Calculated properties

Formula & Symmetry & Case & Theory & Remark & Result & measured \\
\hline
Au5Sn & R32 & +1.5% shear strain between [0001] and [1-100] & PBEsol+D3 & - & N(E) within ~0.2 eV of E_F 0.280 states/eV per atom & - \\
C10H2F4O2S & P-1 & - & r2SCAN+D3(BJ) & doubtful & m_h* (harmonic average over directions) 5.818 m₀ & - \\
Ti2Co3Al & P4/mmm & - & r2SCAN & - & lattice parameter a 2.943 Å; cell parameter along the c axis 8.795 Å; volumetric mass density 6.529 g/cm^3; mean nearest-neighbour (NN) spacing 2.534 Å & - \\
CsMnBr3 & P63/mmc & +2% biaxial strain in the (0001) plane & r2SCAN & not the ground state & atomic volume 34.6 Å³ per atom & unstrained CsMnBr3 (P63/mmc): volume = 32.76 Å³/atom (diffraction) \\